We ran SevenNet-0 (machine-learned potential) on orthorhombic ZnMg₂O₃ (Immm) and found that its volume is 9.8 Å3/atom.
We ran GGA-PBE on monoclinic Ni₂GeSi (P2₁/m) and found that its volume is 13.1 Å3/atom.
We ran DFT-LDA on tetragonal SnPbO₂ (P4mm) and found that its volume is 17.7 Å3/atom.
We ran PET-MAD-S 1.6 (machine-learned potential) on orthorhombic AlCuTa₂ (Pmmm) and found that its volume is 15.5 Å3/atom.
When zinc blende SiGe is calculated with DFT-LDA, the volume is 20.9 Å3/atom.
When tetragonal Mg₃F₂Br₄ (I4/mmm) is calculated with GGA-PBE, the volume is 26.1 Å3/atom.
We ran PET-OMat-S (machine-learned potential) on rhombohedral Ag₃Au (R-3m) and found that its volume is 17.8 Å3/atom.
When CsRb3Se6 (Cm) is calculated with MACE-MPA-0 (machine-learned potential) (remark: doubtful: it relaxed to a cell whose proportions differ from the given one's by over 8%), the volume is 37.4 Å3/atom.
When NaLiTaNbO6 (R3) is calculated with GGA-PBE, the volume is 12.5 Å3/atom.
We ran MACE-MPA-0 (machine-learned potential) on trigonal TiZrO₂ (P321) and found that its volume is 11.8 Å3/atom.
We ran GGA-PBEsol on tetragonal InKTe₂ (I4/mcm) and found that its volume is 33.0 Å3/atom. Measurements on InKTe2 (I4/mcm) find a volume of 33.53 Å³/atom (diffraction).
When tetragonal Al₂SbAs (P-4m2) is calculated with PET-OMat-S+D3(BJ) (machine-learned potential), the volume is 25.8 Å3/atom.